DFT results

Within PBE, the (110) surface of chalcopyrite CdGeAs2 (I-42d) (8.4 Å film) is found to have a calculated band-gap energy of 0.64 eV. In the lab, bulk CdGeAs2 (chalcopyrite, I-42d) shows a band gap of 0.55 eV. Within PBEsol, Ge2SiN4 (Cc) is found to have a lattice constant a of 6.755 Å, a lattice constant b of 9.487 Å and a c-axis lattice parameter of 5.810 Å. Within r2SCAN+rVV10, the (110) surface of BeNi (Pm-3m) (3.7 Å film) is found to have an electronic density of states near the Fermi level (within about 0.2 eV) of 0.379 states/eV per atom. A neutral Si interstitial in CoNi3Si8 (Cmmm) (24-atom cell, from the pure elements) was studied in MACE-MPA-0 (machine-learned potential), where its defect formation energy equals 4.12 eV. A neutral sulfur-on-selenium antisite (site 1 of 4) in Hf3TiS4Se4 (P3m1) (relative to the pure elements, supercell of 48 atoms) was studied in PBE+D3(BJ), where its defect formation energy equals -0.58 eV. InB3Sb4 (Pmm2) was studied in PBE, where its atomic volume equals 22.0 Å³/atom. Within BLYP, IrSn2 (Fm-3m) is found to have an electronic density of states near the Fermi level (within about 0.4 eV) of 0.477 states/eV per atom. Within PBE, GaBAs2 (P3m1) is found to have an electronic density of states near the Fermi level (within about 0.2 eV) of 0.046 states/eV per atom. Within HSE06@PBE, a neutral gallium vacancy (site 3 of 3) in gallium aluminum nitride GaAlN2 (Cm) (36 atoms per supercell) is found to have a calculated width of the largest electronic gap close to EF of 2.147 eV, a calculated HOMO-LUMO gap of 0.630 eV, a net spin magnetization integrated over the cell of 3 μ_B and a maximum site-projected spin moment of 0.232 μ_B. A neutral tungsten-on-molybdenum antisite in WMoSeTe3 (P3m1) (relative to the pure elements, supercell of 24 atoms) was studied in PET-OMat-S (machine-learned potential) (remark: doubtful: it includes the strain energy of another functional's geometry), where its defect formation energy equals 0.51 eV. Within PBEsol, antifluorite K2PtCl6 (110) (6.9-Å-thick slab) is found to have an EA of 4.86 eV. Within SevenNet-0 (machine-learned potential), the scandium indium oxide Sc5InO9 (Cm) is found to have an atomic volume of 11.7 Å³/atom. Within PBEsol, phosphorus on the selenium site in a sheet of HfSeTe (+2.4% in-plane biaxial strain, 25% P doping) is found to have a calculated HOMO-LUMO gap of 0.000 eV. cubic perovskite KNbO3 was studied in SevenNet-0+D3(BJ) (machine-learned potential), where its atomic volume equals 13.1 Å³/atom. Measurements on KNbO3 (P4mm) find a volume of 12.98 Å³/atom (diffraction). A neutral tungsten vacancy in tungsten oxide WO3 (Pm-3m) (W-rich case, periodic cell with 32 atoms) was studied in PBE (remark: doubtful: it includes the strain energy of another functional's geometry), where its defect formation energy equals 17.96 eV. MoRuNi intermetallic (C2/m) was studied in r2SCAN, where its lattice constant a equals 9.612 Å, its lattice constant b equals 2.763 Å, its c-axis lattice parameter equals 6.200 Å, its theoretical density equals 10.64 g/cm³, its nearest-neighbor distance averaged over all atoms equals 2.569 Å and its conventional unit cell angle β equals 104.2 °. W4S5Se3 (Cm) was studied in GFN1-xTB (tight binding) (remark: doubtful: it relaxed to a cell whose proportions differ from the given one's by over 8%), where its calculated width of the largest electronic gap close to EF equals 1.592 eV and its calculated HOMO-LUMO gap equals 1.592 eV. A freestanding sheet of MoSTe (P63mc) (1 layer thick) was studied in PBE+D3(BJ), where its nearest-neighbor distance averaged over all atoms equals 2.519 Å, its distance between the outermost atomic planes equals 3.391 Å and its lattice constant a equals 3.325 Å. A sheet of Sb2Se2Te (R3m) (2 layers) was studied in HSE06@PBE, where its calculated Eg^dir equals 0.624 eV. Na5C3N6 (Im-3m) was studied in PBE (remark: doubtful: the average over energy may be far from the value at the Fermi level itself, and can even change the other way), where its electronic density of states near the Fermi level (within about 0.4 eV) equals 0.362 states/eV per atom. A neutral manganese vacancy in manganese sulfide MnS (R-3m) (28 atoms per supercell) was studied in PBEsol, where its average displacement of first-nearest-neighbor atoms away from the defect site equals 0.109 Å and its largest displacement magnitude among host-lattice atoms equals 0.140 Å. pyrochlore Y2Ru2O7 was studied in HSE06, where its maximum site-projected spin moment equals 1.221 μ_B. Measurements on it find an ordered moment of 1.36 μB (cubic pyrochlore, for Ru, neutron powder diffraction). Within PBE0+D3(BJ), GeSiO4 (010) (P21/c) (8.7-Å-thick slab) is found to have an ionization potential of 10.16 eV. Within rev-vdW-DF2, alpha-NaHg (001) (10.7-Å-thick slab) (remark: doubtful: it includes the strain energy of another functional's geometry) is found to have a surface energy σ of 0.33 J/m^2.